Calculated properties

PET-OMat-S (machine-learned potential) predicts that MgCdCu₂O₄ [R3m, No. 160] has an elastic constant C44 of 16.61 GPa, a Poisson's ratio (Hill average) of 0.397, a longitudinal speed of sound in a polycrystal of 5.247 km/s, a transverse speed of sound in a polycrystal of 2.168 km/s and an elastic Debye temperature of 310.9 K. GW (G0W0 from PBE) gives SiGe [Pm, No. 6] (+1.6% uniaxial strain along [010]) a calculated smallest direct gap of 0.600 eV. PBE+U predicts that V2AlO5 [Cmcm] has a largest spin moment on one atom of 1.530 μB. PBE predicts that Ga₇P₄As₃ [Cm, No. 8] (remark: doubtful: it includes the strain energy of another functional's geometry) has a formation energy of -0.40 eV/atom. EAM (force field) gives TaWAl₁₀ [P312, No. 149] (-1.2% uniaxial strain along [11-20]) an energy relative to the unstrained cell of 0.486 meV/atom and a uniaxial stress, positive in tension of -0.817 GPa. PET-OMat-S (machine-learned potential) gives 3R-CaSi2 [R-3m] (+2.4% biaxial strain in the (0001) plane) a lowest optical phonon at the zone centre (negative if imaginary) of 151.0 cm⁻¹. PET-MAD-S 1.6 (machine-learned potential) gives half-Heusler HfPtGe [F4̄3m, No. 216] a shear modulus (Hill average) of 54.25 GPa, a Young's modulus (Hill average) of 145.7 GPa, an elastic constant C11 of 202.0 GPa, an elastic constant C12 of 130.3 GPa, an elastic constant C44 of 71.65 GPa and a Poisson's ratio (Hill average) of 0.343. PET-OMAD-S (machine-learned potential) gives YGaGe [P6̄2m, No. 189] a shear modulus (Hill average) of 22.40 GPa, a Young's modulus (Hill average) of 60.74 GPa, an elastic constant C11 of 94.31 GPa, an elastic constant C12 of 72.18 GPa, an elastic constant C13 of 47.88 GPa and an elastic constant C33 of 108.3 GPa. PBEsol gives tetragonal BaTiO3 [P4mm] (-1.5% uniaxial strain along [001]) (remark: doubtful) a hole mass (harmonic mean over directions) of 1.196 m_e. PBEsol predicts that CoAl [R-3m] (+1% biaxial strain in the (0001) plane) has a magnetic moment of 0.71 μB/atom. LAK predicts that BaHg₂PAs [P4mm, No. 99] has a calculated band gap of 0.00 eV. PET-OMat-S (machine-learned potential) gives TaSi7C8 [R3m] a lowest optical phonon at the zone centre (negative if imaginary) of 59.85 cm⁻¹. PBE gives InTiF4 [P-43m] a volume of 23.4 Å³/atom. PET-OMat-S (machine-learned potential) gives CdHgZnTe₃ [Cc, No. 9] a transverse speed of sound in a polycrystal of 1.591 km/s and an elastic Debye temperature of 163.4 K. PBEsol predicts that Hf₂ZrTiO₈ [Pm, No. 6] (+1.5% biaxial strain in the (010) plane) has a lattice constant a of 5.403 Å, a lattice constant b of 3.358 Å, a lattice constant c of 7.685 Å, a density of 7.677 g/cm³, a mean distance to the nearest neighbour of 2.026 Å and a shortest distance from Ti to its first shell of neighbours of 1.941 Å. PBE predicts that Al₂TaNbO₈ [Cm, No. 8] (-1% biaxial strain in the (001) plane) (remark: doubtful) has a hole mass (harmonic mean over directions) of 1.341 m_e. PBE predicts that TaSbO₅ [Cmcm, No. 63] (at 1.5 GPa) has a calculated smallest direct gap of 1.105 eV. vdW-DF-cx predicts that CoPd₂Ni₃ [Amm2, No. 38] (-2.4% biaxial strain in the (001) plane) has a density of states within about 0.2 eV of the Fermi level of 1.354 states/eV per atom, a spin polarisation near the Fermi level of -75.39 % and a largest spin moment on one atom of 1.826 μB. PBEsol gives B6N5P [R3] (-1.2% biaxial strain in the (0001) plane) a lowest optical phonon at the zone centre (negative if imaginary) of 373.8 cm⁻¹, a mean electronic relative permittivity of 5.668, a long-wavelength refractive index (mean over directions) of 2.381 and a birefringence (extraordinary less ordinary index) of 0.070. rev-vdW-DF2 gives Ge₄SSe₇ [P3m1, No. 156] a density of 5.365 g/cm³, a mean distance to the nearest neighbour of 2.566 Å, a lattice constant a of 3.596 Å, a lattice constant c of 24.19 Å and a mean distance from the Ge site to its 6 nearest neighbours of 2.570 Å. rev-vdW-DF2 gives GeBi₂Ga₂Te₇ [P3m1, No. 156] (at 1.5 GPa) (remark: doubtful: the average over energy may be far from the value at the Fermi level itself, and can even change the other way) a density of states within about 0.4 eV of the Fermi level of 0.374 states/eV per atom. PBEsol gives Ba₂CuO₂Cl [R3̄m, No. 166] (-2% biaxial strain in the (0001) plane) a lowest optical phonon at the zone centre (negative if imaginary) of 43.02 cm⁻¹, a mean electronic relative permittivity of 3.844, a long-wavelength refractive index (mean over directions) of 1.960 and a birefringence (extraordinary less ordinary index) of -0.089. r²SCAN gives ZrAgZnC₂ [I4̄m2, No. 119] (at 3 GPa) a density of states within about 0.2 eV of the Fermi level of 0.403 states/eV per atom. r2SCAN+D3(BJ) gives a sheet of GaSe (gallium(II) selenide) an ionization potential of 6.08 eV. In experiments on unstrained CoSi (B20 cubic, P213), the highest zone-centre phonon is 423.4 cm⁻¹ (single crystal, 40 K, inelastic neutron scattering). PBE predicts that B20 cobalt monosilicide (-0.5% biaxial strain in the (001) plane) (remark: without LO-TO splitting) has a highest zone-center phonon of 429 cm-1. PBE predicts that IrPt [C2/m, No. 12] (at 2 GPa) has a lattice constant a of 9.142 Å, a lattice constant b of 2.776 Å, a lattice constant c of 4.788 Å, a density of 21.50 g/cm³, a mean distance to the nearest neighbour of 2.703 Å and a shortest distance from Pt to its first shell of neighbours of 2.722 Å. PET-OMAD-S+D3(BJ) (machine-learned potential) predicts that Li₂AsBiO₆ [R3, No. 146] has an elastic constant C44 of 18.35 GPa, a Poisson's ratio (Hill average) of 0.297, a longitudinal speed of sound in a polycrystal of 4.662 km/s, a transverse speed of sound in a polycrystal of 2.505 km/s and an elastic Debye temperature of 378.6 K. Experimentally, MnCl2 (scacchite, R-3m) has a density of 2.977 g/cm³ (298 K, specific gravity). rev-vdW-DF2 gives MnCl₂ (manganese chloride) [P3̄m1, No. 164] (remark: not the ground state) a density of 3.119 g/cm³, a mean distance to the nearest neighbour of 2.530 Å, a lattice constant a of 3.660 Å, a lattice constant c of 5.773 Å and a mean distance from the Mn site to its 6 nearest neighbours of 2.530 Å. PBE predicts that Pb2HfSnO6 [Pmm2] has a formation energy of -1.98 eV/atom. MACE-MPA-0 (machine-learned potential) gives TaNbMo₂Ni₁₂ [Pmm2, No. 25] (-1.5% biaxial strain in the (001) plane) an energy relative to the unstrained cell of 6.607 meV/atom and a mean in-plane stress, positive in tension of -5.912 GPa. HSE06@PBE gives AlB₅N₆ [Amm2, No. 38] a calculated band gap of 3.90 eV. LDA predicts that SbVSe4 [P63/mmc] (-3.6% biaxial strain in the (0001) plane) has a density of states within about 0.4 eV of the Fermi level of 0.621 states/eV per atom, a spin polarisation near the Fermi level of 11.72 % and a largest spin moment on one atom of 0.660 μB.